Calculated properties

With PBEsol, we obtain for alpha-cesium lead iodide an atomic volume of 49 Å³ per atom. Measurements on CsPbI3 (Pnma) find a volume of 44.51 Å³/atom (295 K, diffraction).
With PBEsol, we obtain for Sc3Y2N5 (space group R-3m, No. 166) ((10-10) in-plane biaxial strain of -2.25%) an atomic volume of 12 Å³ per atom.